WN (P6₃mc, no. 186) by DFT-PBE -> energy of formation -0.09 eV/atom; vs observed: WN (phase not stated): formation enthalpy -24 kJ/mol
Bi₃SbS₂TeSe₃ (Cm, no. 8) by PET-OMAD-S (machine-learned potential) (remark: doubtful: it includes the strain energy of another functional's geometry) -> energy of formation -0.33 eV/atom
Ca4AsSbO (I4mm) by DFT-PBEsol -> energy of formation -1.73 eV/atom
LaAlO3 (Imma) by SevenNet-0 (machine-learned potential) -> energy of formation -3.34 eV/atom; vs observed: LaAlO3 (perovskite, R-3c): formation enthalpy -1801.6 kJ/mol (298 K)
Li3AsO4 (Pmn21) by PBE+D3(BJ) (remark: doubtful: it includes the strain energy of another functional's geometry) -> energy of formation -1.93 eV/atom; vs observed: formation enthalpy -2.205 eV/atom (298 K, Barin's thermochemical tables)
ordered LiSi₀.₅Ge₀.₅TaO₅ (C2, no. 5) by SevenNet-l3i5 (machine-learned potential) -> energy of formation -2.54 eV/atom
NbSnS₂Se₂ (Cm, no. 8), sheet, thickness 1 layer by PW91 (remark: doubtful: it includes the strain energy of another functional's geometry) -> energy of formation -0.61 eV/atom
ordered In₀.₅Ga₁.₅O₃ (R3, no. 146) by DFT-PBE (remark: doubtful: it includes the strain energy of another functional's geometry) -> energy of formation -1.70 eV/atom
2H-TaS₂ (P6₃/mmc, no. 194), sheet, thickness 1 layer by DFT (LDA) -> energy of formation -1.18 eV/atom
In₃PSb₂ (Imm2, no. 44) by DFT (LDA) (remark: doubtful: it includes the strain energy of another functional's geometry) -> energy of formation -0.12 eV/atom
Fe₃Co₂Ni (P4/mmm, no. 123) by DFT-r2SCAN (remark: doubtful: it includes the strain energy of another functional's geometry) -> energy of formation -0.14 eV/atom
CaIrO3-type NaMgF₃ by PET-MAD-S 1.6 (machine-learned potential) -> energy of formation -3.51 eV/atom; vs observed: NaMgF3 (Pnma): formation enthalpy -1702 kJ/mol (powder, 298 K, precipitation calorimetry)
In₂ScAlO₆ (R3, no. 146) by DFT-PBEsol -> energy of formation -2.48 eV/atom
Mo₃CrN₄ (P-3m1, no. 164) by DFT-PBE (remark: doubtful) -> energy of formation -0.41 eV/atom
ordered Hf₀.₇₅Zr₀.₂₅N (Pm-3m, no. 221) by WC (remark: doubtful: it includes the strain energy of another functional's geometry) -> energy of formation -1.89 eV/atom
AuCuSn₂ (P3m1, no. 156) by PET-OMat-S (machine-learned potential) -> energy of formation -0.13 eV/atom
CdSnO₃ (C2/m, no. 12) by DFT-r2SCAN (remark: doubtful: it includes the strain energy of another functional's geometry) -> energy of formation -1.59 eV/atom
ordered PbGeTe₀.₅Se₁.₅ (Cm, no. 8) by PET-MAD-S 1.6 (machine-learned potential) -> energy of formation -0.37 eV/atom
wurtzite AlN by SCAN (remark: doubtful: it includes the strain energy of another functional's geometry) -> energy of formation -1.71 eV/atom; vs observed: formation enthalpy -76.1 kcal/mol (298 K, dissociation pressure)
γ-CuBr (F-43m, no. 216) by RPBE (remark: doubtful: it includes the strain energy of another functional's geometry) -> energy of formation -0.18 eV/atom; vs observed: formation enthalpy -25.1 kcal/mol (sphalerite, 298 K)
TaTi₃Zn₂Si₂ (Fmm2, no. 42) by AM05 -> energy of formation -0.42 eV/atom
LaScTaNbO₈ (I-4, no. 82) by MACE-MPA-0 (machine-learned potential) -> energy of formation -3.23 eV/atom
CoNiSi₄ (Pmmn, no. 59) by DFT-PBEsol -> energy of formation -0.54 eV/atom
ordered CsCd₀.₅Hg₀.₅Br₃ (P-3m1, no. 164) by DFT-PBEsol -> energy of formation -1.29 eV/atom
ordered GeAs₀.₅P₀.₅ (Cm, no. 8), sheet, thickness 1 layer by PBE+D3 (remark: doubtful: it includes the strain energy of another functional's geometry) -> energy of formation 0.06 eV/atom
HfZr3CN3 (Amm2) by PET-OMAD-S (machine-learned potential) -> energy of formation -1.76 eV/atom
RuPt (Pmn2₁, no. 31) by optB88-vdW (remark: doubtful: it includes the strain energy of another functional's geometry) -> energy of formation 0.05 eV/atom
Ir4Pt2CoNiSi8 (Cm) by DFT-r2SCAN (remark: doubtful: it includes the strain energy of another functional's geometry) -> energy of formation -0.68 eV/atom
ordered Al₀.₇₅In₁.₂₅NP (Cm, no. 8) by DFT (LDA) -> energy of formation -0.30 eV/atom
MoReS₃Se (Pm, no. 6) by DFT (LDA) (remark: doubtful: it includes the strain energy of another functional's geometry) -> energy of formation -0.73 eV/atom
Rb₂Cu₂Ti₂P₃N (Fmm2, no. 42) by MACE-MPA-0 (machine-learned potential) -> energy of formation -0.58 eV/atom
orthorhombic WP by DFT-PBE -> energy of formation -0.38 eV/atom